DFT results

compound & symmetry & case & functional & remark & result & measured \\
\hline
IrIn2O6 & P42/mnm & (001) surface, 4.9 Å film & DFT-HSE06 & - & net magnetic moment μ 0.33 Bohr magnetons per atom & - \\
monoclinic BiTeS & C2/m & - & DFT-PBEsol & - & volume 29.5 Å³/atom & - \\
tetragonal InPt2Sc2 & P4/mbm & neutral In on the Sc site, 30-atom cell, chemical potentials of the pure elements & r2SCAN+D3(BJ)+SOC & doubtful: it includes the strain energy of another functional's geometry & E_f 1.74 eV & - \\
rhombohedral ordered Cd0.2Zn0.8Se0.4Te0.6 & R3m & (11-20) face, film thickness 4.2 Å & DFT-PBEsol & - & electron affinity χ 3.23 eV & - \\
cubic ZrBaO3 & - & Si-on-O substitution, 4.17% Si-doped & DFT-r2SCAN & - & computed maximum gap around the Fermi energy 1.308 eV; computed ε(lowest unoccupied) − ε(highest occupied) 0.905 eV & undoped ZrBaO3 (Pm-3m): band gap = 4.97 eV (powder, 295 K, diffuse reflectance) \\
monoclinic Y6As2P3Bi & C2 & - & PET-OMAD-S (machine-learned potential) & - & Hill-averaged shear modulus GH 48.51 GPa; E_Hill 121.2 GPa; highest Gamma-point phonon wavenumber of the calculated cell 288.6 cm^-1; mixing energy relative to Y6As5Bi and Y6P5Bi in the C2/m structure 3.328 meV atom⁻¹; VRH Poisson's ratio 0.249; aggregate compressional wave velocity VP 5.042 km s⁻¹ & - \\
GaF3 & - & (10-10)-oriented film, slab thickness of about 7 Å & DFT-PBEsol & - & electron affinity χ 5.52 eV & - \\
triclinic As2Te3 & P-1 & - & rSCAN & - & computed maximum gap around the Fermi energy 0.264 eV; computed ε(lowest unoccupied) − ε(highest occupied) 0.264 eV & As2Te3 (amorphous): optical gap = 0.83 eV (298 K, Tauc gap) \\
cubic Al2CuPt & Fm-3m & neutral Pt on the Al site, 32-atom cell, chemical potentials of the pure elements & TM & - & E_f 0.17 eV & - \\
hexagonal V3S4 & P63/m & Mo-on-vanadium substitution, 1 of 12 replaced & DFT-r2SCAN & - & average DOS within approximately ±0.4 eV of the Fermi level 0.452 states/eV per atom & - \\
AgAlO2 & P63/mmc & (10-10) surface, 10.0 Å film & DFT-PBEsol & - & specific surface energy 1.00 J m⁻² & - \\
Pb4SnSTe4 & Cm & Sb substituting for Te (site 4 of 4), 1 in 12 & DFT (LDA) & - & substitution energy E_sub 1.00 eV & - \\